Simulation summary

crystal	symmetry	case	theory	remark	result	measured
CaSrSn2O6	P4/mmm	at 8 GPa	PBEsol	-	volume 12.6 A^3/atom	-
ordered Sn₀.₅Ge₀.₅O	P4/nmm	ε_biax = +0.8% in the (001) plane	rev-vdW-DF2	-	volume 16.2 A^3/atom	-
LaBiAl2O6	P4/nbm	-	PBE0	-	theoretical VBM–CBM gap 4.72 eV	-
CoNi3Ge2Si2	Pmm2	-1.2% uniaxial strain along [010]	PBEsol	-	volume 11.9 A^3/atom	-
rutile NbO₂	-	-	r2SCAN	-	electronic density of states near the Fermi level (within about 0.2 eV) 0.493 states/eV per atom	-
In₄B₄As₃Bi₅	Pmm2	-	PBE+D3(BJ)	-	electronic density of states near the Fermi level (within about 0.4 eV) 0.374 states/eV per atom	-
PbTiO₃	Amm2	-	PBE	-	E_f -2.32 eV atom⁻¹	PbTiO3 (P4mm): formation enthalpy = -1191 kJ/mol (single crystal, 298 K, Knudsen effusion mass spectrometry with DSC heat capacities)
ordered Hf₀.₂₅Zr₀.₇₅S₂	Pmmm	-	MACE-MPA-0 (machine-learned potential)	-	lowest zone-center optical phonon frequency (negative if imaginary) -110.8 cm^-1	-
Sc₃Al₂GaN₆	R3	-	PBE	-	crystallographic density D_x 3.718 g/cm^3; nearest-neighbor distance averaged over all atoms 1.962 Å; unit-cell parameter a 5.813 Å; unit-cell edge length c 15.69 Å; avg. NN distance at the Al site (4 neighbors) 1.958 Å	-
Ga₃AgSn	R3m	-	PET-OMat-S (machine-learned potential)	doubtful: it relaxed to a cell whose proportions differ from the given one's by over 8%; without LO-TO splitting	highest optical phonon frequency at Γ 172 cm^-1	-
WMoMnB₂	Cmmm	ε_biax = -2.25% in the (001) plane	PBEsol	-	net magnetic moment μ 0.38 Bohr magnetons per atom	-
WC-type NbN	-	[0001], [11̄00] shear strain component = +2.25%	PBE	-	electronic density of states near the Fermi level (within about 0.2 eV) 0.114 states/eV per atom; elastic strain energy 3.708 meV/atom; σ_shear 4.816 GPa	-
LaY₄As₅	R3̄m	-	PBE	-	electronic density of states near the Fermi level (within about 0.2 eV) 0.118 states/eV per atom	-
AgCu₂Co	P6̄m2	-	RPBE	-	net magnetic moment μ 0.43 Bohr magnetons per atom	-
cubic BaTiO₃	-	ε_biax = +1.6% in the (001) plane	PBE	-	volume 13.3 A^3/atom	unstrained BaTiO3 (Pm-3m): volume = 12.87 Å³/atom (diffraction)
MgZn₂O₃	Cmc2₁	ε_[010] = -1.6%, uniaxial	HSE06@PBE	-	theoretical minimum direct band gap 3.113 eV	MgZn2O3 (alloy, P63mc): band gap = 3.99 eV (film, optical transmission)
TaTe₂	P6₃/mmc	-	PBE+D3(BJ)	-	volume 25.8 A^3/atom	TaTe2 (C2/m): volume = 26.32 Å³/atom (diffraction)
CaB₆	Pm3̄m	using the YB₆ cell parameters	MACE-MPA-0 (machine-learned potential)	-	G_Hill 58.59 GPa; E_VRH 156.4 GPa; elastic stiffness c11 355.0 GPa; elastic stiffness c12 59.12 GPa; elastic stiffness c44 27.88 GPa	unstrained CaB6 (CaB6 type, Pm-3m): Young's modulus = 452 GPa
PbSiAs₂	-	atomically thin sheet	PBE+D3(BJ)	doubtful	EA 3.51 eV	-
ordered Ge₀.₁₂₅Si₀.₈₇₅	R3m	-	HSE06	-	theoretical VBM–CBM gap 1.14 eV	-
ordered InGa₀.₅Al₀.₅O₃	R3	[11̄00], [0001] shear strain component = +2.25%	HSE06@PBE	-	theoretical minimum direct band gap 3.492 eV	-
HgTiNSb	P3m1	-	MS2	doubtful	electronic density of states near the Fermi level (within about 0.2 eV) 0.119 states/eV per atom	-
Pb₄Sn₂Nb₂O₁₃	Imm2	-	PBEsol	-	E_f -1.95 eV atom⁻¹	-
ordered Hf₀.₅Zr₀.₅NbO₄	Pm	-	PBEsol	-	avg. NN distance at the Nb site (5 neighbors) 2.077 Å	-
ordered Ga₀.₂₅Sc₀.₂₅Al₀.₅N	R3̄m	-	PET-OMat-S (machine-learned potential)	-	volume 9.5 A^3/atom	-
Au₂S	Pn3̄m	-	WC	-	volume 24.2 A^3/atom	volume = 21.09 Å³/atom (diffraction)
Ba₂In₂O₅	Pmm2	-	PBE	-	E_f -2.08 eV atom⁻¹	-
YAl7N8	P4/mmm	-	PBEsol	-	unit-cell parameter a 3.015 Å; unit-cell edge length c 16.43 Å; crystallographic density D_x 4.333 g/cm^3; nearest-neighbor distance averaged over all atoms 1.982 Å; min. Al–1NN distance 1.954 Å; largest Al–ligand distance in the first coordination shell 2.323 Å	-
Sn₃N₄	P6₃	-	PBEsol	-	volume 16.6 A^3/atom	-
Ga₄Sn₃Pb	I4̄2m	-	PBEsol	-	crystallographic density D_x 7.534 g/cm^3; nearest-neighbor distance averaged over all atoms 2.828 Å; unit-cell parameter a 7.762 Å; unit-cell edge length c 6.162 Å; avg. NN distance at the Ga site (6 neighbors) 2.931 Å	-
Sc4InBN6	P3m1	-	r2SCAN	-	harmonic mean of the directional hole effective masses 0.642 mₑ	-
ZnSnPAs	I2₁2₁2₁	-3% (001) biaxial strain, out-of-plane dimension fixed	PBE	-	harmonic mean of the directional hole effective masses 0.078 mₑ; elastic strain energy 20.25 meV/atom; mean biaxial stress (tension positive) -4.594 GPa	-